ScAlPAs (R3m), biaxial ε_∥ = +0.5%, (112̄0) plane
functional: PET-MAD-S 1.6 (machine-learned potential)
energy relative to the unstrained structure: 0.423 meV/atom
average of the two in-plane principal stresses (tension taken as positive): 0.578 GPa

Y₂ZrZn (P4mm)
functional: DFT-r2SCAN
formation enthalpy: -0.10 eV/atom

Ba₂SrRuSe₆ (I4/m)
functional: DFT-r2SCAN
lowest zone-centre optic mode frequency (negative when imaginary): -109.5 1/cm

AuGaTeSe (I2₁2₁2₁)
functional: DFT-HSE06
cell volume per atom: 27.4 Å³/atom

ordered GaAs₀.₈Sb₀.₂ (R3m)
functional: PET-OMAD-S (machine-learned potential)
lowest zone-centre optic mode frequency (negative when imaginary): 37.00 1/cm

Ti₃MoWAl (I4/mmm)
functional: PET-OMat-S (machine-learned potential)
formation enthalpy: -0.18 eV/atom

Ag2ZnSnS4 (I-4)
functional: LC-ωPBE
cell volume per atom: 22.4 Å³/atom

CaZn2GaAl (Imm2)
functional: DFT-PBEsol
remark: without LO-TO splitting
highest phonon wavenumber at q = 0 (without LO–TO splitting): 261 1/cm

CaMo2O4 (I41/amd), +2.4% uniaxial strain along [100]
functional: DFT-r2SCAN
largest local magnetic moment (spin contribution): 1.681 μ_B
energy relative to the unstrained structure: 5.893 meV/atom
uniaxial stress (+ tensile, − compressive): 6.568 GPa

KP3 (I4/mcm)
functional: DFT-r2SCAN
cell volume per atom: 31.0 Å³/atom

Co4AlIn2Ge (Pmmm), +3% biaxial strain in the (001) plane
functional: DFT-r2SCAN
lowest zone-centre optic mode frequency (negative when imaginary): 58.30 1/cm

Ag₂AuIn (P4/mmm)
functional: AM05
formation enthalpy: -0.11 eV/atom

BSeF (Amm2)
functional: DD-r²SCANH
computed band gap: 4.51 eV

ScNbO₄ (C2/m), biaxial ε_∥ = +1.6%, (001) plane
functional: DSH
computed E_g^dir: 6.697 eV
experiment: unstrained ScNbO4 (monoclinic wolframite-type, P2/c): band gap 4.8 eV (powder, UV-vis diffuse reflectance)

Fe₂Rh (Fd3̄m)
functional: HISS
DOS within ~0.2 eV of E_F: 0.288 states/eV per atom
spin polarization ratio near the Fermi energy: -29.15 %
largest local magnetic moment (spin contribution): 3.214 μ_B

MnOsAl (P4/nmm)
functional: DFT-r2SCAN
formation enthalpy: -0.09 eV/atom

BiSeO (I4/mmm)
functional: r²SCAN0
computed E_g^dir: 2.125 eV

TaZnAl₂ (I4̄m2)
functional: DFT-HSE06
incompressibility: 134 GPa

CsAgCdO₂ (C2/m)
functional: DFT-r2SCAN
average electron effective mass: 0.32 mₑ

Rb₄Au₄Se₃S (Imm2)
functional: PET-OMAD-S (machine-learned potential)
formation enthalpy: -0.68 eV/atom

TaSc₂Ru₃ (P4/mmm)
functional: DFT (LDA)
cell volume per atom: 15.4 Å³/atom

SrCr2C2 (I4/mmm), -0.5% biaxial strain in the (001) plane
functional: DFT-HSE06
lowest zone-centre optic mode frequency (negative when imaginary): 73.64 1/cm

ε-Hf₃N₂
functional: DFT-PBEsol
ρ(300 K): 35.8 uOhm cm

K2GaAlO4 (P2/m)
functional: DFT-PBEsol
average electron effective mass: 0.36 mₑ